First-principles data

SnGe9Si6 in P3m1, No. 156, +1.2% biaxial strain parallel to (0001) / GGA-PBE / lattice parameter a: 4.072 angstrom / c-axis lattice parameter: 26.35 angstrom / theoretical density: 4.129 g/cc / mean NN distance: 2.459 angstrom / minimum first-shell distance around Sn: 2.584 angstrom / maximum distance from Sn to its first-shell neighbors: 2.632 angstrom
FeMn in P4/mmm, No. 123, -4.5% biaxial strain parallel to (100) / GGA-PBEsol (remark: doubtful; without LO-TO splitting) / highest phonon wavenumber at q = 0 (without LO–TO splitting): 254 cm⁻¹
CrO2 in Pnma, No. 62, without spin polarization / r²SCAN / DOS near E_F (about ±0.4 eV): 0.813 states/eV per atom
GaInCu2O4 in P-3m1, No. 164 / GGA-PBE / average volume per atom: 12.9 Å^3/atom
Cu9AlPt2 in P4/mmm, No. 123 / optB86b-vdW (remark: doubtful: it includes the strain energy of another functional's geometry) / E_form: -0.15 eV per atom
Zn2AgAu in Fm-3m, No. 225, (001) biaxial strain, ε_∥ = +2.4%, ε_⊥ = 0 / GGA-PBEsol (remark: without LO-TO splitting) / highest phonon wavenumber at q = 0 (without LO–TO splitting): 137 cm⁻¹
dyscrasite (Ag3Sb) in Pmm2, No. 25, ε_[001] = +2%, uniaxial / r²SCAN (remark: doubtful) / strain energy per atom: 0.978 meV per atom
CoMn3Si4 in R3, No. 146, ε_[0001] = -2%, uniaxial / GGA-PBE / lattice parameter a: 6.391 angstrom / c-axis lattice parameter: 7.598 angstrom / theoretical density: 6.230 g/cc / mean NN distance: 2.276 angstrom / minimum first-shell distance around Co: 2.234 angstrom / maximum distance from Co to its first-shell neighbors: 2.767 angstrom
RuSe2 in P-3m1, No. 164 / PBE+D3(BJ) / theoretical density: 7.618 g/cc / mean NN distance: 2.482 angstrom / lattice parameter a: 3.536 angstrom / c-axis lattice parameter: 5.216 angstrom / minimum pair distance r_min around Ru sites: 2.482 angstrom [experiment: RuSe2 (pyrite, Pa-3): density 8.25 g/cm³]
Pb2TiZr in Pmma, No. 51 / LAK / DOS near E_F (about ±0.2 eV): 0.374 states/eV per atom
ZnCd2SeTe2 in P3m1, No. 156, +1.5% biaxial strain parallel to (0001) / r²SCAN / average volume per atom: 31.2 Å^3/atom
Cu in Fm-3m, No. 225, external pressure of 5 GPa / GGA-PBEsol / average volume per atom: 11.0 Å^3/atom [experiment: Cu (Fm-3m) at ambient pressure: volume 11.81 Å³/atom (diffraction)]